Formula  Space group  System  Theory  Remark  Result  lab value
FeRu  #129  biaxial ε_∥ = +1.5%, (001) plane  DFT (PBEsol)  -  strain normal to the (001) plane -1.827 %  -
Ni3Sn2Bi2  Cm  +3% uniaxial strain along [100], other dimensions held  DFT (PBE)  -  calculated band gap 0.00 eV  -
SnZr2S6  -  two-dimensional (2D) nanosheet  HSE06@PBE  -  electron affinity 5.61 eV  -
Zr2TiVSi4  #47  at 7.5 GPa  DFT (PBE)  -  lattice constant a 3.647 Å; lattice constant b 4.418 Å; lattice constant c 7.505 Å; density 5.405 g/cm³; mean distance to the nearest neighbour 2.566 Å; shortest distance from Ti to its first shell of neighbours 2.518 Å  -
Ta3Zr2NbN3  Cm  +1.5% biaxial strain in the (001) plane  r2SCAN meta-GGA  -  density of states within about 0.2 eV of the Fermi level 0.321 states/eV per atom; energy relative to the unstrained cell 8.684 meV/atom; mean in-plane stress, positive in tension 6.489 GPa  -
rock-salt HfN  Fm-3m  -  DFT (PBE)  -  density of states within about 0.2 eV of the Fermi level 0.309 states/eV per atom; mean Fermi velocity 10.67 10⁵ m/s; shear modulus (Hill average) 161.9 GPa; Young's modulus (Hill average) 404.8 GPa; elastic constant C11 588.7 GPa; elastic constant C12 110.6 GPa  shear modulus 202 GPa (cubic), Young's modulus 464 GPa (NaCl type), C11 679 GPa (295 K, neutron scattering), C12 119 GPa (rock salt)
Ti4Co7Ge6  #229  -  r2SCAN meta-GGA  doubtful  density of states within about 0.4 eV of the Fermi level 0.536 states/eV per atom  -
NbWSi4  #38  -  DFT (PBEsol)  -  density of states within about 0.2 eV of the Fermi level 0.576 states/eV per atom  -
InGa3Se3S  #156  at 1 GPa  PET-OMat-S+D3(BJ) (machine-learned potential)  without LO-TO splitting  top optical phonon 316 cm⁻¹  -
W4S3O5  -  sheet  PBE0@PBE  doubtful  ionization potential 5.97 eV  -
SrNiBi4  #51  -  DFT (PBE)  -  energy of formation -0.16 eV per atom  -
KLaTi2O6  #38  at 4 GPa  DFT (PBEsol)  -  calculated smallest direct gap 2.074 eV  -
ordered Mo0.25W0.75  #225  -  SevenNet-0 (machine-learned potential)  -  energy of formation -0.03 eV per atom  -
KLiNb2O6  #146  -  DFT (PBE)  doubtful  hole mass (harmonic mean over directions) 2.280 m_e  -
TiNi4Al  #216  biaxial ε_∥ = -2.4%, (001) plane  DFT (PBEsol)  -  volume 11.6 Å³ per atom  -
trigonal tellurium  #152  +2% biaxial (0001) strain at constant perpendicular cell length  DFT (PBE)  -  lowest optical phonon at the zone centre (negative if imaginary) 78.68 cm⁻¹  -